First-principles data

When a neutral carbon interstitial defect (Cᵢ) in tetragonal Ti₃IrCo₂ (#123) (24-site supercell, all Δμ = 0 relative to the elemental phases) is calculated with r²SCAN (remark: doubtful: it includes the strain energy of another functional's geometry), the formation energy is 0.2 eV.
When a rhenium-for-magnesium substitution (ReMg) in tetragonal MgC₂ (magnesium acetylide) (#136) (1 of 16 replaced) is calculated with GGA-PBEsol (remark: doubtful: two programs disagree under PBEsol), the largest spin moment on one atom is 0.458 μB.
When A15 V₃Pd is calculated with r²SCAN+SOC, the density of states within about 0.4 eV of the Fermi level is 1.269 states/eV per atom.
We ran PET-OMat-S+D3(BJ) (machine-learned potential) on a tin-for-arsenic substitution (SnAs) (next to 1 Al and 3 In) in monoclinic ordered In₀.₄Al₀.₆As₀.₄Sb₀.₆ (#8) (1 of 6 replaced) and found that its substitution energy is 1.3 eV.
We ran PET-OMat-S (machine-learned potential) on a neutral nitrogen vacancy (VN) (next to 3 In and 1 Sc) in rhombohedral ordered Sc₀.₂In₀.₆Ga₀.₂N (#160) (30-site supercell, all Δμ = 0 relative to the elemental phases) and found that its formation energy is 1.1 eV.
We ran r²SCAN+D3(BJ) on trigonal NbV₂Sn₂S₁₀ (#164) and found that its density of states within about 0.4 eV of the Fermi level is 0.399 states/eV per atom, its spin polarisation near the Fermi level is 67.63 % and its largest spin moment on one atom is 1.266 μB.
When trigonal VSn₃Se₈ (#164) is calculated with rev-vdW-DF2, the volume is 24 Å³ per atom.
We ran GGA-PBEsol on tetragonal BaCu₂O₂ (#141) and found that its calculated band gap is 1.3 eV.
When the (100) surface of LaRhAsO (P4/nmm) (4.1 Å film) is calculated with GGA-PBEsol, the density of states within about 0.2 eV of the Fermi level is 0.862 states/eV per atom.
We ran GGA-PBEsol on an arsenic-for-sulfur substitution (AsS) (next to 4 Zn) in rhombohedral Mg₃Zn₄S₂Se₅ (#160) (1 of 6 replaced) and found that its substitution energy is 2.3 eV.
When a (010)-oriented monoclinic BaScAuSe₃ surface (#11) (6.1 Å thick layer) is calculated with r²SCAN, the surface energy is 0.6 J/m².
When monoclinic CoRhAs₂S₂ (#4) is calculated with MACE-MPA-0 (machine-learned potential), the shear modulus (Hill average) is 92.92 GPa, the Young's modulus (Hill average) is 231.4 GPa, the highest zone-centre vibration of the computed cell is 339.8 cm⁻¹, the energy of mixing from RhAsS and CoAsS in the P213 structure is 14.50 meV/atom, the Poisson's ratio (Hill average) is 0.245 and the longitudinal speed of sound in a polycrystal is 6.461 km/s.
We ran HSE on a (010)-oriented monoclinic Hf₂NiGe₂ surface (#12) (5.9 Å thick layer) and found that its density of states within about 0.2 eV of the Fermi level is 0.562 states/eV per atom.
When a silver-for-copper substitution (AgCu) (next to 3 Au, 5 In and 6 Ni) in trigonal Ni₅AuCu₂In₄ (#156) (1 of 6 replaced) is calculated with GGA-PBEsol, the density of states within about 0.4 eV of the Fermi level is 0.517 states/eV per atom.
When a neutral ruthenium-on-strontium antisite defect (RuSr) in rhombohedral Sr₂ScRuO₆ (#148) (30-atom supercell) is calculated with GGA-PBEsol (remark: not the ground state; doubtful: the moment doesn't fit the electron count, so bands are partly filled on this k-mesh), the density of states within about 0.4 eV of the Fermi level is 0.384 states/eV per atom, the spin polarisation near the Fermi level is -15.32 %, the net spin moment of the cell is 6.848 μB and the largest spin moment on one atom is 1.504 μB.
We ran r²SCAN on a (001)-oriented cubic palladium diselenide surface (12.5 Å thick layer) and found that its work function is 5.0 eV. In the lab, PdSe2 (puckered pentagonal layered, Pbca) shows a work function of 4.88 eV (film, 20 layers, Kelvin probe force microscopy).
When monoclinic BaAs₂P (#12) is calculated with HSE, the calculated smallest direct gap is 1.472 eV and the hole mass (harmonic mean over directions) is 0.555 m_e.
We ran r²SCAN+rVV10 on a neutral tellurium vacancy (VTe) (site 3 of 6) in trigonal Mg₂HgZn₃Te₆ (#156) (36-site supercell, all Δμ = 0 relative to the elemental phases) and found that its formation energy is 1.3 eV.
When the (100) surface of NpNi2Ge2 (I4/mmm) (6.0 Å film) is calculated with PBEsol+SOC (remark: not the ground state; doubtful), the calculated band gap is 0.0 eV.
When the (10-10) surface of YHg3 (P63/mmc) (11.3 Å film) is calculated with TM, the density of states within about 0.2 eV of the Fermi level is 0.677 states/eV per atom.
When a (010) slab of V₄Ni₂P₃ (~10 Å thick ({10-10} of the parent hexagonal lattice), outermost V replaced by Nb) is calculated with HSE, the density of states within about 0.2 eV of the Fermi level is 0.457 states/eV per atom.
We ran PET-OMat-S (machine-learned potential) on tetragonal PdNiCu₄ (#123) and found that its bulk modulus is 158 GPa.
When Ta substituting for Ti in Ti2SiAs3 (P-4m2) (1 in 8) is calculated with HSE, the density of states within about 0.4 eV of the Fermi level is 0.260 states/eV per atom.
We ran PET-OMat-S (machine-learned potential) on a (100)-oriented orthorhombic Ca₂Ni₂Zn surface (#71) (8.2 Å thick layer) and found that its surface energy is 0.9 J/m².